crystal	system	method	result	lab value
epsilon-TiH2	-	r2SCAN	mean density of states in a window of roughly ±0.2 eV centred on EF 0.326 states/eV per atom; average electron speed at the Fermi level 2.799 10⁵ m/s	-
beta-Mg2Si	-	PBE	average volume per atom 21.6 Å³/atom	volume 21.34 Å³/atom (diffraction)
zinc-blende BeTe	at 6 gigapascals	PBEsol on HSE06 bands with spin–orbit coupling	electron mobility (directional average, 300 K) 746.5 cm²/(V s); μp at 300 K (isotropic average) 1038 cm²/(V s)	BeTe (zincblende, F-43m) at ambient pressure: hole mobility 20 cm²/(V s) (298 K)
GaAs	(111)-plane biaxial strain: -3%	GW (G₀W₀@PBE)	calculated bandgap 1.35 eV	unstrained GaAs (cubic, F-43m): band gap 1.35 eV